Au2Pb (Fd-3m) by DFT (PBEsol) -> volume 21 Å³/atom [experiment: volume = 20.75 Å³/atom (diffraction)]
tetragonal TiSi₃C₄ (P-4m2), (001) plane strained biaxially by +2% by r2SCAN meta-GGA -> volume 11 Å³/atom
hexagonal NiS, uniaxial [1-100] strain of -1.6% by MACE-MPA-0 (machine-learned potential) -> volume 13 Å³/atom [experiment: unstrained NiS (P63/mmc): volume = 13.60 Å³/atom (diffraction)]
tetragonal HfV₃N₄ (P4/mmm) by SevenNet-0 (machine-learned potential) -> volume 10 Å³/atom
trigonal GaAl₂P₂Sb (P3m1) by PET-OMat-S (machine-learned potential) -> volume 24 Å³/atom
griceite (LiF) by DFT (PBEsol) -> volume 8 Å³/atom [experiment: volume = 8.17 Å³/atom (diffraction)]
Heusler NbNi2Ga (Fm-3m) by DFT (PBEsol) -> volume 13 Å³/atom
tetragonal NiSi₃P₄ (I-42m), (001) plane strained biaxially by -1.5% by PET-OMat-S+D3(BJ) (machine-learned potential) -> volume 17 Å³/atom [experiment: unstrained NiSi3P4 (I-42m): volume = 17.22 Å³/atom (diffraction)]
B3 BeS, 6 GPa by PBE+D4 -> volume 13 Å³/atom
3C-SiC by PET-MAD-S 1.6 (machine-learned potential) -> volume 10 Å³/atom [experiment: volume = 10.35 Å³/atom (diffraction)]
BaAlGeH (P3m1) by PET-MAD-S 1.6 (machine-learned potential) -> volume 22 Å³/atom [experiment: volume = 21.32 Å³/atom (300 K, diffraction)]
rock-salt ScS (Fm-3m) by SevenNet-l3i5 (machine-learned potential) -> volume 18 Å³/atom [experiment: volume = 17.23 Å³/atom (diffraction)]
YGaN2 (P-4m2), +0.75% biaxial strain in the (110) plane by LAK -> volume 15 Å³/atom
2H-SnS₂ (P-3m1), 1.5 GPa by PBE+D3 -> volume 22 Å³/atom
trigonal GaScN₂ (P3m1) by PET-OMat-S (machine-learned potential) -> volume 13 Å³/atom
Na2O (Fm-3m), at 5 GPa by PET-OMAD-S (machine-learned potential) -> volume 13 Å³/atom [experiment: Na2O (Fm-3m) at ambient pressure: volume = 14.25 Å³/atom (diffraction)]